Calculated properties

Al3Sc5N8 (space group Immm) / r2SCAN+D3(BJ)-ATM / volume: 10.3 Å³/atom
GeMo3C3Sn (space group Amm2) / BEEF-vdW / volume: 16.2 Å³/atom
AgMnO2 (space group C2/m), +2% biaxial strain in the (100) plane / GGA-PBEsol (remark: not the ground state) / volume: 12.3 Å³/atom
CdSe (space group R3m) / Stillinger-Weber (force field) / volume: 27.7 Å³/atom; vs experimental value: CdSe (P63mc): volume = 28.05 Å³/atom (diffraction)